First-principles data

ZnCu in Fd-3m by HSE06 hybrid DFT => ΔH_f -0.08 eV per atom [measured: ZnCu (Pm-3m): formation enthalpy = -23.9 kJ/mol]
Ni3GeSe4(100) surface in I-42m, 10.7 Å thick film by HSE06 hybrid DFT (remark: doubtful: it includes the strain energy of another functional's geometry) => surface energy γ 0.45 J m-2
AlB5P5As in Pm, neutral missing P atom (V_P) (site 2 of 5), 24-atom simulation cell by GFN1-xTB (tight binding) (remark: doubtful: the cell, or its vacuum, may be too small for this result) => theoretical largest energy gap near the Fermi level 0.692 eV
CuCNS in P63mc, Re substituting for Cu, 1 in 8 by MS-B86bl (remark: doubtful) => theoretical largest energy gap near the Fermi level 0.956 eV [measured: undoped CuCNS (P63mc): band gap = 3.6 eV]
ZrCrAlC in P-6m2 by HSE06 hybrid DFT => theoretical band gap E_g 0.00 eV
Yb3Cu4Si4 in C2/m by N12 => electronic density of states near the Fermi level (within about 0.4 eV) 0.491 states/eV per atom
Ba2RhPdGa in P4/nmm, neutral missing Ga atom (V_Ga), 30-atom host supercell, chemical potentials taken from the elemental phases by r2SCAN+SOC (remark: doubtful: it includes the strain energy of another functional's geometry) => defect formation enthalpy ΔH_f 2.53 eV
Sc4SbP2S in Cmmm by DFT-LDA => electronic density of states near the Fermi level (within about 0.4 eV) 0.307 states/eV per atom
Ta3WCo8 in P3m1, neutral missing Co atom (V_Co) (site 3 of 4), 36-atom host supercell, chemical potentials taken from the elemental phases by HSE06 hybrid DFT (remark: doubtful: it includes the strain energy of another functional's geometry) => defect formation enthalpy ΔH_f -12.59 eV
MgCd2O3(100) surface in Cmc2_1, 10.5 Å thick film by GGA-PBEsol => CBM depth below vacuum 4.89 eV
Ba4AgAuO4F2 in C2/m by GGA-PBEsol (remark: doubtful) => harmonic average of the effective mass of holes over crystal directions 5.635 m_0
HfTiSiGeO8 in Imm2 by DD-RSH-CAM => theoretical band gap E_g 4.76 eV
Sb4Se3Te3, neutral missing Te atom (V_Te) (site 1 of 3) in a sheet, 20-atom simulation cell by r2SCAN+D4 (remark: doubtful) => CBM depth below vacuum 4.56 eV
ZrSn2S2Se4 in C2/m, two-dimensional crystal, N = 2 layers by DFT-LDA => theoretical minimum direct band gap 0.543 eV
Ba4SrIn6 in P-6m2, neutral interstitial N (N_i), 33-atom simulation cell by rev-vdW-DF2 => electronic density of states near the Fermi level (within about 0.4 eV) 0.648 states/eV per atom
UCuGa(11-20) surface in P6_3/mmc, 9.1 Å thick film by MACE-MPA-0 (machine-learned potential) => surface energy γ 1.40 J m-2
GeSiCSn in Pmm2, (100) surface, 12.6 Å film by GGA-PBEsol => surface energy γ 0.68 J m-2
KRhSe2 in P-3m1, (10-10) surface, 13.2 Å film by TASK => E_vac − E_VBM 3.49 eV
Au3Al2 in R-3m, (10-11) surface, 10.5 Å film by GGA-PBEsol => workfunction 4.64 eV
Mg4SeTe3(11-20) surface in R3m, 4.5 Å thick film by PBEsol+D3(BJ) (remark: doubtful: it includes the strain energy of another functional's geometry) => surface energy γ 0.54 J m-2
NaMg2AlS4 in I-42m, substitutional Si on the Al site (Si_Al), sublattice concentration 1/8 by DSH => theoretical largest energy gap near the Fermi level 3.875 eV, theoretical energy separation between the highest filled and lowest empty states 1.367 eV, net spin magnetization integrated over the cell 1 μB, largest local spin magnetic moment μ_spin 0.203 μB
Cr3Rh4 in C2/m by GGA-PBEsol => mean atomic volume 12.6 Å^3/atom
WAl12 in Im-3, substitutional Ti on the Al site (Ti_Al), Ti doping level: 4.17% by r2SCAN meta-GGA => electronic density of states near the Fermi level (within about 0.4 eV) 0.367 states/eV per atom
Ti6C3N2(110) surface in C2/m, 4.3 Å thick film by PET-OMat-S (machine-learned potential) => surface energy γ 2.53 J m-2